DFT results

rhombohedral Rb₂AuF in R-3m by DFT-PBEsol (remark: without LO-TO splitting) => top zone-centre optical mode 163 cm^-1
cubic Sc₃PtO in Pm-3m by vdW-DF3-opt2 (remark: without LO-TO splitting) => top zone-centre optical mode 506 cm^-1
tetragonal Mg₂TiAl in P4/mmm by DFT-HSE06 (remark: without LO-TO splitting) => top zone-centre optical mode 329 cm^-1
Sb2ScAlO6 in R3m, +0.75% shear strain between [1-100] and [0001] by DFT-PBEsol (remark: without LO-TO splitting) => top zone-centre optical mode 745 cm^-1
monoclinic Pt₃TeS₂Se₃ in Cm, -3% uniaxial strain along [010], other dimensions held by r2SCAN+D3(BJ) (remark: without LO-TO splitting) => top zone-centre optical mode 327 cm^-1
tetragonal SrAg₂PbS₄ in I-42m, -1.5% uniaxial strain along [100] by DFT-r2SCAN (remark: without LO-TO splitting) => top zone-centre optical mode 312 cm^-1
In3Ga2As4Sb in R3m, at 1.5 GPa by optPBE-vdW (remark: without LO-TO splitting) => top zone-centre optical mode 247 cm^-1
tetragonal Sc₂AuIn in P4/mmm by BLYP (remark: without LO-TO splitting) => top zone-centre optical mode 197 cm^-1
orthorhombic CoMo₃ in Immm by SevenNet-l3i5 (machine-learned potential) (remark: without LO-TO splitting) => top zone-centre optical mode 222 cm^-1
Ba4SbCl5 in Immm by DFT-r2SCAN (remark: without LO-TO splitting) => top zone-centre optical mode 179 cm^-1
rhombohedral Lu₂CoNi₃ in R-3m by DFT-PBEsol (remark: without LO-TO splitting) => top zone-centre optical mode 296 cm^-1
2H-MoTe₂ in P6₃/mmc, -1% uniaxial strain along [0001] by rVV10 (remark: without LO-TO splitting) => top zone-centre optical mode 274 cm^-1 [lab value: unstrained MoTe2 (P63/mmc): highest zone-centre phonon 290 cm⁻¹ (micro-Raman)]
GaAlN2 in P3m1 by DFT-PBEsol (remark: without LO-TO splitting) => top zone-centre optical mode 700 cm^-1
Ga3In2Bi5 in I-4m2 by DFT (LDA) (remark: without LO-TO splitting) => top zone-centre optical mode 190 cm^-1
trigonal KLi₅Bi₂ in P3m1 by PET-OMat-S+D3(BJ) (machine-learned potential) (remark: without LO-TO splitting) => top zone-centre optical mode 431 cm^-1
tetragonal Sr₃BeN₂O in P4/mmm by DFT-r2SCAN (remark: without LO-TO splitting) => top zone-centre optical mode 1227 cm^-1